Simulation summary

| Formula | Space group | Case | Theory | Result | observed |
|---|---|---|---|---|---|
| GeMgO5V | P-1 | - | PBE+U | a-axis lattice constant 5.187 Å; unit-cell parameter b 5.615 Å; c-axis lattice parameter 6.904 Å | - |
| Sn5Ge3O8 | Imm2 | +2.25% biaxial strain in the (001) plane | r2SCAN+rVV10 | longest Ge–neighbour distance in the first coordination sphere 2.084 Å; out-of-plane strain normal to (001) -1.544 % | - |
| CdCoF4 | P4/mmm | - | LDA | magnetization M 0.00 Bohr magnetons per atom | - |
| TiWO5 | I4mm | - | vdW-DF-cx | average volume per atom 17.5 Å3/atom | - |
| Co4MgO5 | R3m | - | MACE-MPA-0 (machine-learned potential) | B_0 142 GPa | - |
| AgB4Rh3 | Pmm2 | +1% [001] uniaxial strain | PBE | electronic DOS in a window of about ±0.2 eV centered on the Fermi energy 0.621 states/eV per atom | - |
| AlCuNi | Imm2 | - | PBE | E_f -0.35 eV/atom | - |
| S4TaW | P-6m2 | - | rev-vdW-DF2 | average volume per atom 18.7 Å3/atom | - |
| CHfN3Zr3 | R3m | - | PBE | a-axis lattice constant 3.260 Å; c-axis lattice parameter 32.00 Å; density 8.563 g cm⁻³; average nearest-neighbor distance 2.284 Å; shortest center-to-vertex distance in the N coordination polyhedron 2.261 Å; longest N–neighbour distance in the first coordination sphere 2.368 Å | - |
| C2TaV | I41/amd | +1% [100] uniaxial strain | PBEsol | c-axis lattice parameter 8.566 Å; density 10.56 g cm⁻³; average nearest-neighbor distance 2.115 Å; shortest center-to-vertex distance in the Ta coordination polyhedron 2.156 Å; longest Ta–neighbour distance in the first coordination sphere 2.182 Å; average lateral strain -0.152 % | - |
| RhPt2Pd2Au3 | P2/m | -1% biaxial strain in the (001) plane | PET-OMat-S (machine-learned potential) | energy difference ΔE with respect to the unstrained lattice 2.644 meV per atom; direction-averaged in-plane stress σ_ip (positive for tension) -2.689 GPa | - |
| Cu2F6LiSc | Fm-3m | under 6 GPa pressure | MACE-MPA-0 (machine-learned potential) | average volume per atom 11.5 Å3/atom | - |
| NaCl-type ILi | - | - | r2SCAN+SOC | average volume per atom 27.3 Å3/atom | volume 27.00 Å³/atom (diffraction) |
| BaHf2O6Sr | Cmmm | - | PBEsol | m_h* (harmonic average over directions) 1.196 m_0; Hill-averaged shear modulus G_H 103.1 GPa; Young's modulus E in the Hill approximation 256.3 GPa; ν_VRH 0.243; polycrystalline longitudinal sound velocity 6.131 km s⁻¹ | - |
| Al2LuO6Y | P-3m1 | - | PBEsol | computed direct band gap 3.985 eV | - |
| CaF2-type CoSi2 | - | - | PET-MAD-S 1.6 (machine-learned potential) | average volume per atom 12.5 Å3/atom | volume 12.87 Å³/atom (diffraction) |